We ran EAM (force field) on Fe5Pd (P-3m1) and found that its bulk modulus B is 121 GPa.
We ran DFT-PBEsol on trigonal Cd$_{5}$HgS$_{3}$Se$_{3}$ (P3m1) and found that its bulk modulus B is 56 GPa.
When cubic elemental manganese (Im-3m) is calculated with DFT (LDA), the bulk modulus B is 330 GPa. Measurements on Mn (I-43m) find a bulk modulus of 119 GPa (298 K).
We ran PET-OMAD-S (machine-learned potential) on chalcopyrite CdSb$_{2}$Sn and found that its bulk modulus B is 45 GPa.
We ran MACE-MPA-0 (machine-learned potential) on LiCo2AlO4 (C2/m) and found that its bulk modulus B is 154 GPa.
When rock-salt CdS (Fm-3m) is calculated with DFT-r2SCAN, the bulk modulus B is 83 GPa. As measured, CdS (P63mc) has a bulk modulus of 62 GPa.
When B2 cobalt monoaluminide (Pm-3m) is calculated with DFT-PBE (remark: doubtful), the bulk modulus B is 180 GPa. Experiment gives it a bulk modulus of 162 GPa (CsCl type).
We ran MACE-MPA-0+D3(BJ) (machine-learned potential) on orthorhombic ordered Ga$_{0.2}$Al$_{0.8}$P (Imm2) and found that its bulk modulus B is 98 GPa.
We ran DFT (LDA) on PbSiGe2 (Pmm2) (on the lattice of SnSiGe2) and found that its bulk modulus B is 73 GPa.
When K2Ca2AsBi (P4mm) is calculated with DFT-PBEsol, the bulk modulus B is 20 GPa.
We ran MACE-MPA-0 (machine-learned potential) on monoclinic CuMnSeTe (Cm) and found that its bulk modulus B is 63 GPa.
We ran PET-OMat-S (machine-learned potential) on tetragonal FeLaZn$_{2}$ (P4/mmm) (remark: not the ground state) and found that its bulk modulus B is 64 GPa.
When rhombohedral scandium orthoaluminate (R3c) is calculated with DFT (LDA), the bulk modulus B is 195 GPa. Experiment gives ScAlO3 (Pnma) a bulk modulus of 218 GPa (isothermal equation of state from diffraction to 5.2 GPa).
We ran MACE-MPA-0 (machine-learned potential) on monoclinic ordered W$_{0.5}$Mo$_{0.5}$N (C2/m) and found that its bulk modulus B is 445 GPa.
When hexagonal diamond Si (P63/mmc) is calculated with GFN1-xTB (tight binding), the bulk modulus B is 83 GPa. When Si (Fd-3m) is measured, the bulk modulus is 99 GPa (experimental reference value).
When monoclinic HgS$_{3}$SeZn$_{3}$ (Pm) is calculated with PET-OMat-S+D3(BJ) (machine-learned potential), the bulk modulus B is 66 GPa.
When orthorhombic B$_{4}$MnV (Pmmm) is calculated with MACE-MPA-0 (machine-learned potential), the bulk modulus B is 251 GPa.
When monoclinic BaMg$_{4}$Sb$_{4}$Sr (P2/m) is calculated with DFT-PBEsol, the bulk modulus B is 40 GPa.
When In7GaAs6Sb2 (Pm) is calculated with PET-OMat-S (machine-learned potential), the bulk modulus B is 45 GPa.
When monoclinic AlO$_{6}$Sc$_{2}$Y (Cm) is calculated with MACE-MPA-0 (machine-learned potential), the bulk modulus B is 77 GPa.
We ran PET-OMat-S (machine-learned potential) on Zr2PtCu (P4/mmm) and found that its bulk modulus B is 137 GPa.
We ran DFT-PBEsol on rock-salt hafnium(III) nitride and found that its bulk modulus B is 294 GPa. Measurements on it find a bulk modulus of 306 GPa (rock salt, from single-crystal elastic constants).
We ran PET-OMat-S (machine-learned potential) on trigonal MoO$_{6}$Tl$_{2}$ (P-31m) and found that its bulk modulus B is 145 GPa.
When orthorhombic ordered Ta$_{0.5}$Nb$_{0.5}$O$_{2}$ (Cmmm) is calculated with SevenNet-0 (machine-learned potential), the bulk modulus B is 215 GPa.
When tetragonal O$_{9}$SnSr$_{3}$Zr$_{2}$ (P4/mmm) is calculated with DFT-PBE, the bulk modulus B is 149 GPa.
When orthorhombic ordered Cd$_{0.5}$Hg$_{0.5}$S (Pmn2$_{1}$) (at the lattice parameters of CdHgSe$_{2}$) is calculated with DFT-PBE, the bulk modulus B is 25 GPa.
When tetragonal In$_{3}$PSb$_{2}$ (I-4m2) is calculated with PET-MAD-S 1.6 (machine-learned potential), the bulk modulus B is 49 GPa.
When langasite-type Ga$_{3}$O$_{14}$Si$_{2}$Sr$_{3}$Ta is calculated with SevenNet-l3i5+D3(BJ) (machine-learned potential), the bulk modulus B is 100 GPa.
When rhombohedral ordered In$_{0.5}$Al$_{0.5}$Sb (R3m) (at the lattice parameters of InGaSb$_{2}$) is calculated with PET-OMat-S (machine-learned potential), the bulk modulus B is 43 GPa.
When cubic cobalt monosilicide (P2$_{1}$3) (at the lattice parameters of RhSi) is calculated with PET-OMat-S (machine-learned potential), the bulk modulus B is 36 GPa. When unstrained CoSi (P213) is measured, the bulk modulus is 207 GPa.
We ran PET-MAD-S 1.6 (machine-learned potential) on monoclinic ordered PbGe$_{0.5}$Si$_{2.5}$ (Cm) and found that its bulk modulus B is 66 GPa.
When monoclinic Si$_{12}$Ta$_{4}$TiZr (P2) is calculated with PET-MAD-S 1.6 (machine-learned potential), the bulk modulus B is 155 GPa.